First-principles data

Experiment gives unstrained MgGeO3 (Pbca) an optical gap of 5.68 eV (polycrystal, 295 K, diffuse reflectance). DFT (PBEsol) gives post-perovskite MgGeO3 (Cmcm) (+0.75% uniaxial strain along [010]) a theoretical smallest valence-to-conduction band gap at the same k-point of 2.752 eV. DFT (r2SCAN) gives Mg₂SnZn₂Te₅ (Imm2, No. 44) (on the lattice of Cd2SnZn2Te5) (remark: without LO-TO splitting) a highest Γ-point phonon frequency of 269 1/cm. DFT (r2SCAN) predicts that InGa₃BBi₅ (R3m, No. 160) (on the lattice of InGa3BSb5) has a lowest ω_opt(Γ) (< 0 if imaginary) of 11.08 1/cm. r²SCAN+SOC predicts that NbIrTiAl (F-43m) (remark: not the ground state) has a net spin moment of 0.73 Bohr magnetons per atom. DFT (r2SCAN) predicts that Mo₂Co₃Ni (P6̄m2, No. 187) has a mean atomic volume of 12.5 Å^3/atom. DFT (PBEsol) gives Sc3Co2Pd (P4/mmm) a mean atomic volume of 15.5 Å^3/atom. DFT-LDA gives BeZn₃Te₄ (P4̄m2, No. 115) a theoretical VBM–CBM gap of 1.48 eV. hybrid DFT (HSE06) predicts that Mg2TaN3 (C2/c) has a theoretical VBM–CBM gap of 2.66 eV. hybrid DFT (HSE06) gives Cd₂Be₃STe₄ (R3m, No. 160) a theoretical smallest valence-to-conduction band gap at the same k-point of 1.378 eV. r²SCAN+D3(BJ)-ATM predicts that RbGaCl3 (C2/m) has an electron effective mass m* of 0.93 m0. BLYP gives In₅As₃S₂O (Pmm2, No. 25) (remark: doubtful: it includes the strain energy of another functional's geometry) an enthalpy of mixing ΔH_mix from the Pmm2 end members In₅As₃S₃ and In₅As₃O₃ of -13.44 meV per atom. HISS predicts that BaMgIn₃ (I4̄m2, No. 119) has a mean atomic volume of 29.3 Å^3/atom. DFT (r2SCAN) gives Ni₂Ag₂Zn (I4/mmm, No. 139) (remark: without LO-TO splitting) a highest Γ-point phonon frequency of 246 1/cm. PET-OMat-S (machine-learned potential) gives Cd₄Zn₂Se₅Te (Cm, No. 8) a mean atomic volume of 28.7 Å^3/atom. r²SCAN-L predicts that BaPtAuIn (R3m, No. 160) has a mean density of states in a window of roughly ±0.2 eV centred on E_F of 0.473 states/eV per atom and a mean Fermi velocity ⟨v_F⟩ of 6.454 10⁵ m/s. DFT (r2SCAN) gives Eu₃MgSe₂Te₂ (R3m, No. 160) a net spin moment of 2.62 Bohr magnetons per atom. hybrid DFT (HSE06) gives La₂CuSi (Amm2, No. 38) a mean atomic volume of 26.0 Å^3/atom. DFT (r2SCAN) gives Ti₄NiPd (P4/mmm, No. 123) (remark: without LO-TO splitting) a highest Γ-point phonon frequency of 323 1/cm. SCAN gives CrIr₃ (Pm3̄m, No. 221) (+3% uniaxial strain along [111], other dimensions held) a net spin moment of 0.36 Bohr magnetons per atom. SCAN gives Sr6STeSe4 (C2/m) (remark: doubtful: it includes the strain energy of another functional's geometry) an E_form of -2.28 eV per atom. DFT-LDA predicts that SiCl3 (R-3) (remark: without LO-TO splitting) has a highest Γ-point phonon frequency of 626 1/cm. revTPSS predicts that LaZnGa (P4/nmm) has a mean density of states in a window of roughly ±0.2 eV centred on E_F of 0.736 states/eV per atom. DFT (r2SCAN) gives Hf₂ZrTa₃Cu₂ (I4mm, No. 107) a ρ of 12.80 g/cm3, a nearest-neighbor distance averaged over all atoms of 2.815 angstrom, a lattice parameter a of 4.279 angstrom, a unit cell dimension c of 15.84 angstrom, an average distance from Zr to its 13 nearest neighbors of 3.019 angstrom and an average distance from Ta to its 13 nearest neighbors of 2.990 angstrom. DFT-LDA predicts that RbZnAs (P4/nmm, No. 129) (on the lattice of KZnAs) has a mean density of states in a window of roughly ±0.2 eV centred on E_F of 0.059 states/eV per atom.